Calculated properties

CClF3 (Freon 13) (space group Cmc21, #36) (under an applied pressure of 2 GPa) was studied in HSE06+D3, where its V/N equals 14.2 Å³ per atom.

Experiment gives C3H9ClSi (P21/m) a volume of 11.72 Å³/atom (157 K, diffraction). C3H9ClSi (space group P21/m, #11) was studied in PET-OMat-S+D3(BJ) (machine-learned potential), where its V/N equals 10.8 Å³ per atom.

Within rev-vdW-DF2, ScNbF8 (space group Amm2, #38) is found to have a V/N of 12.1 Å³ per atom.

Experimentally, Pb (Fm-3m) has a volume of 30.32 Å³/atom (diffraction). Within HSEsol, Pb (elemental lead) (space group I4/mmm, #139) is found to have a V/N of 29.6 Å³ per atom.

Nb2WSi3C6 (space group P3m1, #156) was studied in PBEsol, where its V/N equals 11.9 Å³ per atom.

Within HSE06, Mo2W3Ni (space group Amm2) (at 8 GPa) is found to have a V/N of 14.6 Å³ per atom.

Within PET-OMAD-S (machine-learned potential), Nb3Mo13 (space group Amm2, #38) (under an applied pressure of 20 GPa) is found to have a V/N of 14.6 Å³ per atom.

Within PBEsol, NaBa2O6Br (space group Fm-3m, #225) is found to have a V/N of 13.5 Å³ per atom.

Experiment gives Cl (Cmce) a volume of 27.53 Å³/atom (22 K, diffraction). Cl (elemental chlorine) (space group Cmce, #64) was studied in r2SCAN+D3(BJ), where its V/N equals 26.0 Å³ per atom.

Within PBEsol, Ti3Ru (space group Fm-3m, #225) is found to have a V/N of 15.1 Å³ per atom.

As measured, unstrained Bi2O2Se (I4/mmm) has a volume of 18.49 Å³/atom (diffraction). Within LDA, Bi2O2Se (bismuth oxyselenide) (space group I4/mmm, #139) (uniaxial strain ∥ [100]: +0.75%) is found to have a V/N of 18.2 Å³ per atom.

Within MACE-MPA-0 (machine-learned potential), Ti2NbSn (space group Cmcm, #63) is found to have a V/N of 18.0 Å³ per atom.

Mg4Rh2IrAu (space group R-3m) was studied in r2SCAN, where its V/N equals 15.2 Å³ per atom.

Within r2SCAN, In3VO7 (space group R3m, #160) (under biaxial strain of -1% in the (0001) plane) is found to have a V/N of 14.7 Å³ per atom.

V8N (space group P42/mnm, #136) was studied in PET-OMat-S (machine-learned potential), where its V/N equals 12.6 Å³ per atom.

Ba2SrY3Ag3In3 (space group Imm2, #44) was studied in PBEsol, where its V/N equals 28.3 Å³ per atom.

ordered GaSb0.25As0.75 (space group Cm, #8) (uniaxial strain ∥ [001]: +3%) was studied in HSE06, where its V/N equals 24.8 Å³ per atom.

CrNiF6 (space group R-3, #148) (under biaxial strain of -2% in the (0001) plane) was studied in GAM, where its V/N equals 11.8 Å³ per atom.

Within MACE-MPA-0 (machine-learned potential), Fe6PtPdIr2 (space group P4mm) (remark: not the ground state) is found to have a V/N of 13.4 Å³ per atom.

Experimentally, TiNi2Ga (Fm-3m) has a volume of 12.71 Å³/atom (diffraction). Within PET-OMat-S (machine-learned potential), TiNi2Ga (space group P4/mmm, #123) is found to have a V/N of 13.0 Å³ per atom.

Co4Ni (space group Immm) was studied in PET-OMat-S (machine-learned potential), where its V/N equals 10.8 Å³ per atom.

CaCrMoO6 (space group Cm) was studied in MACE-MPA-0 (machine-learned potential), where its V/N equals 16.1 Å³ per atom.

ordered Mg0.25Cd0.75S0.25Se0.75 (space group P3m1, #156) was studied in PBEsol, where its V/N equals 26.7 Å³ per atom.

Within r2SCAN, RhPbS (space group P21/c, #14) is found to have a V/N of 20.0 Å³ per atom.